DFT results

Formula, Space group, System, Functional, Calculated VBM–CBM gap [eV], measured
L12 TiPd₃, -, -2% (001) biaxial strain, HSE06, 0.00, -
Ga₅AlAs₄N₂, No. 156, -, WC, 0.00, -
Eu₂Pd₃, No. 71, -, HISS, 0.00, -
Y₂InSbO₇, No. 40, -, r2SCAN, 3.41, "Y2InSbO7 (pyrochlore, Fd-3m): optical gap = 2.62 eV"
layered perovskite Rb₂MgF₄, -, +3% axial strain along [100] at fixed cross-section, HSE06, 8.28, -
LaSbO₄, No. 65, -, mBJ, 2.71, -
ScAgNiSn, No. 216, -, HSE06, 0.00, -
Sc3Al2N5, Immm, -, HSE06, 1.65, -
ZrPt₂Se₄Te₂, No. 164, -, HSE06, 0.00, -
MgTe, No. 160, P = 0.5 GPa, HSE06, 3.35, MgTe (phase not stated) at ambient pressure: band gap = 3.49 eV
BaPdF₆, No. 225, -, HSE06, 4.54, -
MgCdZn₂S₄, No. 111, -, HISS, 3.70, -
CsLi₂F₃, No. 139, -, HSE06, 9.26, -
Pb₂Sn₂S₃Te, No. 47, -, r2SCAN+rVV10, 0.00, -
Na2CdZn3AlGaS8, P1, -, HSE06, 3.53, -
CsSnCl₂Br, No. 8, -, HSE06, 2.46, "CsSnCl2Br (alloy, Pm-3m): band gap = 2.42 eV (diffuse reflectance)"
SnSeTe, No. 164, -1.5% (0001) biaxial strain, HSE06, 0.00, -
CuAl, No. 123, -, WC, 0.00, "CuAl (C2/m): band gap = 0 eV (metallic, no gap)"
CsLi₂AsBr₆, No. 148, -, optB88-vdW, 3.05, -
LaLuY₂O₆, No. 6, -, HSE06, 5.43, -
Ga₃AlPAs₃, No. 25, -, r2SCAN, 1.50, -
Ba₂ScAgO₄, No. 123, -, HSE06, 3.18, -
Ta₃W₂Ti, No. 35, -, HISS, 0.00, -
RbGe, No. 189, -, r2SCAN, 1.25, -